Within r²SCAN with spin-orbit coupling, Sb2OS2 (Pccn) is found to have a r2SCAN spin splitting at the valence band maximum of 0.000 meV, a r2SCAN-calculated Rashba SOC parameter α of the VB edge of 0.00 eV Å, a CBM spin splitting (r2SCAN) of 0.000 meV, an αR (CBM, r2SCAN) of 0.00 eV Å and a ΔE_valley (VBM, r2SCAN) of 0.000 meV.

C40 CrSi2 was studied in DFT-r2SCAN, where its B0 equals 216 GPa. Experimentally, it has a bulk modulus of 172 GPa (single crystal).

TaO2 (P2_1/c) was studied in DFT-r2SCAN, where its formation energy from the elements equals -2.86 eV per atom.

Na2ZnSnS4 (I-4) was studied in DFT-r2SCAN, where its volume per atom equals 24.6 Å³/atom.

Within DFT-r2SCAN, SrOsO4(OH)2 (P1) is found to have a density ρ of 4.41 g/cm3, an E_compound − E_competing phases of 23 meV atom⁻¹ and an atomisation energy per atom of 4.65 eV per atom.

Within r²SCAN+rVV10, Li2ScInBr6 (P2_1) is found to have a formation energy from the elements of -1.58 eV per atom.

Within r²SCANh, PoO2 (Pbcn) (ISPIN = 1) is found to have a calculated minimum direct energy gap of 3.49 eV and a density ρ of 8.55 g/cm3. In experiments on PoO2 (cubic, Fm-3m), the density is 8.9 g/cm³ (298 K).

Within r²SCAN+rVV10, RbHgS (C2/c) is found to have a net spin moment of 0.00 μ_B/atom.

Within DFT-r2SCAN, Cs2Cr7S8 (C2/m) is found to have a formation energy from the elements of -0.95 eV per atom.

ordered RbFe2Se1.5S1.5 (Pm) (transition: Néel) was studied in r²SCAN+rVV10 fit to orders, mean field, where its mean-field Néel temperature T_N from energy mapping equals 1967 K.

Within HSEsol, AgCuB2S4 (P2221) is found to have a calculated minimum direct energy gap of 2.76 eV and a density ρ of 4.51 g/cm3.

Within DFT-r2SCAN, NaLaO2 (R-3m) is found to have a volume per atom of 16.1 Å³/atom.

Within r²SCAN+U+rVV10, RbVWCl6 (Cm) is found to have a maximum local magnetic moment of 2.51 μB and a magnetic polarization J of 0.27 T.

Within DFT-HSE06, TlI3 (Pnma) is found to have a calculated band gap of 2.21 eV.

Within DFT-r2SCAN, AuInS2 (I-42d) is found to have a volume per atom of 24.2 Å³/atom.

NiAu2GeO4 (P2/m) was studied in r²SCAN+U, where its maximum local magnetic moment equals 1.68 μB.

Within DFT-PBE, low-temperature monoclinic CsH2PO4 is found to have a density ρ of 3.05 g/cm3, an E_compound − E_competing phases of -17 meV atom⁻¹ and an atomisation energy per atom of 4.49 eV per atom. Measurements on CsH2PO4 (P21/m) find a density of 3.304 g/cm³ (298 K).

Mg2Ga2O5 (Cm) was studied in DFT-r2SCAN, where its volume per atom equals 10.1 Å³/atom.

Na2CuP (Cmcm) was studied in DFT-r2SCAN, where its G equals 23 GPa and its E-modulus equals 58 GPa.

K2MnAs (P4/nmm) was studied in DFT-r2SCAN, where its density ρ equals 2.20 g/cm3, its E_compound − E_competing phases equals 46 meV atom⁻¹, its atomisation energy per atom equals 2.42 eV per atom and its electronic density of states at the Fermi level N(EF) equals 0.40 per eV per atom.

Within r²SCAN+U, Tl2CuCoCl6 (Cmc21) is found to have a maximum local magnetic moment of 2.61 μB, a magnetic polarization J of 0.00 T and a ferromagnetic stabilization energy relative to the lowest competing magnetic order of -86 meV per magnetic atom.

CsRu(AsO4)2 (C2/m) was studied in DFT-r2SCAN, where its net spin moment equals 0.00 μ_B/atom.

GaAs was studied in DFT-r2SCAN, where its calculated band gap equals 0.96 eV. Experimentally, it has a band gap of 1.43 eV (sphalerite, at Γ).

MoOCl4 (P-1) was studied in r²SCAN+rVV10, where its formation energy from the elements equals -1.30 eV per atom. In the lab, MoOCl4 (phase not stated) shows a formation enthalpy of -153 kcal/mol (298 K).